Simulation summary

Within DFT (PBEsol), C40 TiSi2 (space group P6222) (-2% biaxial strain in the (10-10) plane) is found to have a volume per atom of 13.4 Å3/atom. In experiments on unstrained TiSi2 (Fddd), the volume is 14.14 Å³/atom (diffraction).

Within DFT-LDA, Mg2La2Sb2C (space group I4/mmm, no. 139) is found to have a volume per atom of 23.7 Å3/atom.

Within hybrid DFT (HSE06), strontium zirconium oxide (SrZrO3) (space group R-3, no. 148) is found to have a volume per atom of 15.0 Å3/atom. When SrZrO3 (Pnma) is measured, the volume is 13.79 Å³/atom (diffraction).

Within PET-OMat-S (machine-learned potential), Ba3SiBr2 (space group Immm, no. 71) is found to have a volume per atom of 40.3 Å3/atom.

Within DFT (PBEsol), ordered W0.75Mo0.25Si2 (space group Cmmm, no. 65) (+2.4% biaxial strain in the (010) plane) is found to have a volume per atom of 13.9 Å3/atom.

C2Si3 (space group Imma) (at 3 GPa) was studied in DFT (r2SCAN), where its volume per atom equals 12.1 Å3/atom.

Within MACE-MPA-0 (machine-learned potential), hafnium vanadium nitride (Hf3V4N7) (space group C2/m, no. 12) is found to have a volume per atom of 10.3 Å3/atom.

MnZn3Te4 (space group R3m) (spins parallel) was studied in DFT (PBEsol), where its volume per atom equals 28.4 Å3/atom.

the Ti-Co-Sn compound TiCo2Sn (space group P4/mmm, no. 123) (+1% biaxial strain in the (001) plane) was studied in DFT (r2SCAN), where its volume per atom equals 14.4 Å3/atom. In experiments on unstrained TiCo2Sn (Fm-3m), the volume is 13.91 Å³/atom (diffraction).

Within DFT (PBEsol), the Nb-Zn-In compound Nb3ZnIn2 (space group P4/mmm, no. 123) is found to have a volume per atom of 17.8 Å3/atom.

Within PET-MAD-S 1.6 (machine-learned potential), NaAuSe (space group P63/mmc) is found to have a volume per atom of 23.0 Å3/atom.

C18H10Cl2O2S2 (space group P-1, no. 2) (at 3 GPa) was studied in r2SCAN+D4, where its volume per atom equals 9.6 Å3/atom. As measured, C18H10Cl2O2S2 (P-1) at ambient pressure has a volume of 11.20 Å³/atom (130 K, diffraction).